| crystal | symmetry | case | functional | remark | result | measured |
|---|---|---|---|---|---|---|
| Mn3Sn2(10-11) surface | R-3m | film 4.5 angstroms in thickness | r2SCAN | not the ground state | magnetic moment per atom 2.36 μB/atom | - |
| ditin trisulfide | P21/m | - | rVV10 | - | enthalpy of formation -0.49 eV/atom | Sn2S3 (Pnma): formation enthalpy = -263.59 kJ/mol (298 K) |
| dimagnesium silicate | P-3m1 | zirconium substitutional on magnesium (Zr_{Mg}) (site 1 of 2), site fraction 1/8 | HSE06 | doubtful: the moment doesn't fit the electron count, so bands are partly filled on this k-mesh | calculated largest eigenvalue gap in the neighborhood of the Fermi level 4.790 eV; calculated HOMO-LUMO energy gap ΔEHL 0.000 eV; net spin magnetization integrated over the cell 1.5 μB; maximum local spin moment 1.117 μB | undoped Mg2SiO4 (Pnma): optical gap = 8.4 eV (optical absorption and reflectivity) |
| Co2PtNi2 | - | (001) film, about 8 Å thick ({110} on the underlying tetragonal axes) | HISS | - | calculated bandgap 0.00 eV | - |
| CoNi3Si8 | Cmmm | neutral vacancy on the nickel sublattice (V_{Ni}) (site 2 of 2), periodic cell with 24 atoms | r2SCAN | - | D(E) averaged from about 0.4 eV below to about 0.4 eV above EF 0.215 states/eV per atom | - |
| FeNi5 | Cmmm | - | HSEsol | - | calculated bandgap 0.00 eV | - |
| MgYPd4Sn2 | R-3m | (10-10) surface, 4.0 Å film | PBEsol | - | D(E) averaged from about 0.2 eV below to about 0.2 eV above EF 0.593 states/eV per atom | - |
| ZrNiInSe3 | Cmcm | neutral vacancy on the zirconium sublattice (V_{Zr}), periodic cell with 36 atoms | PBEsol | - | D(E) averaged from about 0.4 eV below to about 0.4 eV above EF 0.585 states/eV per atom | - |